Computed values

According to optB88-vdW, NbS2 (P-3m1) (remark: without LO-TO splitting) has an ω_max(Γ) of 387 cm^-1. Experiment gives NbS2 (3-layer polytype, R3m) a highest zone-centre phonon of 450 cm⁻¹ (Raman spectroscopy).

According to Stillinger-Weber (force field), ZnHg5Te6 (P31m) (remark: without LO-TO splitting) has an ω_max(Γ) of 250 cm^-1.

According to DFT (PBE), ScIn2GaO6 (R3) ((0001)-plane biaxial strain: -3.6%, cell clamped out of plane) (remark: without LO-TO splitting) has an ω_max(Γ) of 670 cm^-1.

At the GFN1-xTB (tight binding) level, SiGe (Amm2) (+2.4% biaxial strain in the (100) plane) (remark: without LO-TO splitting) shows an ω_max(Γ) of 363 cm^-1. In experiments on Si0.5Ge0.5 (diamond-type random alloy, Fd-3m), the highest zone-centre phonon is 490 cm⁻¹ (film, 300 K, Raman scattering).

According to DFT (PBE), HgCdSeTe (Pmm2) (same cell size and shape as HgZnSeTe) (remark: without LO-TO splitting) has an ω_max(Γ) of 194 cm^-1.

According to PBEsol+D3(BJ), anatase TiO2 (-1% equibiaxial strain in (001)) (remark: without LO-TO splitting) has an ω_max(Γ) of 653 cm^-1. Measurements on unstrained TiO2 (anatase, I41/amd) find a highest zone-centre phonon of 639 cm⁻¹ (powder, Raman).

According to SevenNet-0 (machine-learned potential), Co2AgAl3 (Cm) (remark: without LO-TO splitting) has an ω_max(Γ) of 379 cm^-1.

At the MACE-MPA-0 (machine-learned potential) level, BaSr2Hf3O9 (P4/mmm) (remark: without LO-TO splitting) shows an ω_max(Γ) of 802 cm^-1.

At the MACE-MPA-0 (machine-learned potential) level, TiIrO4 (Cmmm) (-2% uniaxial strain along [001]) (remark: without LO-TO splitting) shows an ω_max(Γ) of 661 cm^-1.

At the r2SCAN meta-GGA level, NbMo2 (P-3m1) ((0001)-plane biaxial strain: +3.6%, cell clamped out of plane) (remark: without LO-TO splitting) shows an ω_max(Γ) of 204 cm^-1.

According to DFT (PBEsol), InGaAl2N4 (P-42m) (remark: without LO-TO splitting) has an ω_max(Γ) of 667 cm^-1.

At the PET-OMAD-S (machine-learned potential) level, In2PAs (P-4m2) (applied [110]–[001] shear of +1.2%) (remark: without LO-TO splitting) shows an ω_max(Γ) of 298 cm^-1.

At the BLYP+D3 level, Pb2BrI3 (P3m1) (remark: without LO-TO splitting) shows an ω_max(Γ) of 126 cm^-1.

At the DFT-LDA level, rock-salt ScAs (Fm-3m) (remark: without LO-TO splitting) shows an ω_max(Γ) of 256 cm^-1.

According to MACE-MPA-0 (machine-learned potential), BaRu2Bi2 (I4/mmm) (remark: without LO-TO splitting) has an ω_max(Γ) of 151 cm^-1.

At the MACE-MPA-0 (machine-learned potential) level, BaCaSn2O6 (P4/mmm) (remark: without LO-TO splitting) shows an ω_max(Γ) of 746 cm^-1.

According to DFT-LDA, trigonal Te (at 8 GPa) (remark: without LO-TO splitting) has an ω_max(Γ) of 116 cm^-1. In the lab, Te (P3221) at ambient pressure shows a highest zone-centre phonon of 141 cm⁻¹ (Raman at room temperature).

According to PET-MAD-S 1.6+D3(BJ) (machine-learned potential), CdI2-type HfS2 (-3% equibiaxial strain in (0001)) (remark: without LO-TO splitting) has an ω_max(Γ) of 337 cm^-1. Experimentally, unstrained HfS2 (P-3m1) has a highest zone-centre phonon of 336 cm⁻¹ (single crystal, Raman scattering).

According to PET-OMat-S (machine-learned potential), HfMoN2 (P-6m2) (remark: without LO-TO splitting) has an ω_max(Γ) of 578 cm^-1.

At the DFT (PBE) level, A15 Ti3Ir ([111] axis strained uniaxially by -1.6%) (remark: without LO-TO splitting) shows an ω_max(Γ) of 321 cm^-1.

At the PET-OMAD-S+D3(BJ) (machine-learned potential) level, ScGaSb2 (P3m1) (remark: without LO-TO splitting) shows an ω_max(Γ) of 272 cm^-1.

According to PET-OMAD-S (machine-learned potential), W2MoO9 (Cmmm) (remark: without LO-TO splitting) has an ω_max(Γ) of 948 cm^-1.

According to DFT (PBEsol), NaLiTa2O6 (Fm-3m) (remark: without LO-TO splitting) has an ω_max(Γ) of 984 cm^-1.

According to PET-OMAD-S (machine-learned potential), YGa4AlN6 (P3m1) (remark: without LO-TO splitting) has an ω_max(Γ) of 745 cm^-1.